Simulation summary

formula & symmetry & case & functional & remark & result & experiment \\
\hline
Mn$_2$TeI$_2$ & Cc & - & r2SCAN & - & largest altermagnetic band splitting 0.33 eV; average altermagnetic (AM) splitting of opposite-spin bands 0.072 eV; altermagnetic (AM) stabilisation energy ΔE = min(E$_{non}$-AM) − min(E$_{AM}$) 12.7 meV per magnetic atom & - \\
Li$_4$CuAlS$_4$ & P2$_1$/m & - & PBE & - & mean atomic volume 16.4 A^3/atom & - \\
Rb2MnCl5 & P4/mmm & - & r2SCANh & - & highest magnetic moment on any atom 3.69 Bohr magnetons; saturation magnetization 0.00 T; energy by which FM order is favored over the best competing order -61 meV per magnetic atom & - \\
Fe$_2$CuLiSe$_4$ & No. 7 & transition: Curie & PBE force theorem & - & θ$_{CW}$ (magnetic force theorem) -1286 K; magnon bandwidth W (force theorem) 234 meV & - \\
MnHfO$_3$ & R3c & - & r2SCAN+U & - & ΔH$_f$ -3.11 eV/atom & - \\
CaCu$_2$Ga & R$\bar{3}$m & - & r2SCAN & - & mean atomic volume 18.9 A^3/atom & - \\
MgHfF$_6$ & Fm$\bar{3}$m & - & r2SCAN0 & - & theoretical minimum vertical gap between the valence and conduction bands 11.02 eV; mass density 4.24 g cm⁻³; energy relative to competing phases -7 meV atom⁻¹ & - \\
CsNb$_2$Cl$_7$ & P2/c & - & r2SCAN+rVV10 & - & net magnetization 0.00 Bohr magnetons per atom & - \\
monoclinic sodium manganese dioxide & - & - & r2SCANh & - & net magnetization 0.00 Bohr magnetons per atom & - \\
Ba5Ni5F29 & P1 & - & r2SCAN+U & - & mass density 4.02 g cm⁻³; energy relative to competing phases 46 meV atom⁻¹ & - \\
Li2VO3 & P-1 & - & r2SCAN+U & - & mean atomic volume 8.6 A^3/atom & - \\
K$_3$NiOTe & P2$_1$ & - & a learned potential, on a structure that the potential relaxed and DFT didn't & - & volume after relaxation with a machine-learning interatomic potential instead of DFT 29.74 A^3/atom; MLFF formation energy E$_{form}$ of the MLFF-optimised structure without DFT re-optimisation -1.122 eV/atom; MLP-predicted formation energy with respect to competing phases for a structure relaxed by the MLP only, without DFT 33 meV atom⁻¹ & - \\
thorium oxyselenide & P4/nmm & - & r2SCAN & - & mass density 9.42 g cm⁻³; energy relative to competing phases -98 meV atom⁻¹; cohesive energy (E$_{coh}$) 6.99 eV/atom & density 9.49 g/cm³ (PbFCl type, X-ray density, X-ray diffraction) \\
Mn$_2$FeGe & P4/mmm & - & r2SCAN, by a search for non-collinear orders & - & total magnetic moment allowing for noncollinear order 4.77 μB per formula unit & - \\
MnAs$_2$ & I4/mcm & - & r2SCAN & - & highest magnetic moment on any atom 3.63 Bohr magnetons; saturation magnetization 0.00 T; abs((N_↑ − N_↓)/(N_↑ + N_↓)) at E$_F$ 0.0 %; energy by which FM order is favored over the best competing order -135 meV per magnetic atom & - \\
KAu3S2 & P63/mmc & - & HSEsol & - & net magnetization 0.00 Bohr magnetons per atom & - \\
V$_2$OI$_2$ & I4/mmm & - & r2SCAN+rVV10 & - & net magnetization 0.00 Bohr magnetons per atom & - \\
thortveitite-type cadmium pyrovanadate & - & - & HSE06 & - & theoretical VBM–CBM gap 3.94 eV & - \\
CaMn$_2$P$_2$ & P$\bar{3}$m1 & - & r2SCAN+rVV10 & - & ΔH$_f$ -0.98 eV/atom & - \\
NaB$_2$F$_7$ & C2 & - & PBE & - & mean atomic volume 16.9 A^3/atom & - \\
Ra3As2S8 & C2/c & - & DD-RSH-CAM with spin-orbit coupling & - & theoretical smallest vertical gap relative to the band gap E$_g$, both from DD-RSH-CAM 0.00 eV & - \\
TiSiS & P4/nmm & - & r2SCAN & - & modulus of elasticity in shear 99 GPa; modulus of elasticity 239 GPa & - \\
Ba$_2$NiH$_5$ & Pmn2$_1$ & - & r2SCAN & - & spin polarisation of the current along its most favourable direction 0.0 %; largest altermagnetic band splitting 0.00 eV; average altermagnetic (AM) splitting of opposite-spin bands 0.000 eV; altermagnetic (AM) stabilisation energy ΔE = min(E$_{non}$-AM) − min(E$_{AM}$) -7.6 meV per magnetic atom & - \\
MnVO4 & P21/c & - & r2SCAN+U & - & highest magnetic moment on any atom 2.75 Bohr magnetons; saturation magnetization 0.81 T; abs((N_↑ − N_↓)/(N_↑ + N_↓)) at E$_F$ 100 %; energy by which FM order is favored over the best competing order 16 meV per magnetic atom & - \\
AgF3 & C2/c & no spin & r2SCAN & - & theoretical VBM–CBM gap 0.43 eV & - \\
Rb2AuSn & C2/c & no spin & r2SCAN & - & mean atomic volume 40.1 A^3/atom & - \\
Mg$_3$SbO$_6$ & R3 & - & PBE & - & mean atomic volume 11.2 A^3/atom & - \\
Fe$_4$Rh$_5$ & P4/mmm & - & r2SCAN & - & mean atomic volume 13.5 A^3/atom & - \\
Co2BiTe & P-6m2 & - & r2SCAN & - & theoretical VBM–CBM gap 0.00 eV & - \\
CaLa2PtO6 & P21/c & - & r2SCAN+rVV10 & - & mean atomic volume 13.7 A^3/atom & - \\
ThTiI$_6$ & R$\bar{3}$ & - & r2SCAN+rVV10 & the magnetic order is undecided & net magnetization 0.25 Bohr magnetons per atom & - \\
GdBi$_2$O$_4$Br & P4/mmm & - & r2SCAN+rVV10 & - & mean atomic volume 17.4 A^3/atom & volume 17.40 Å³/atom (diffraction) \\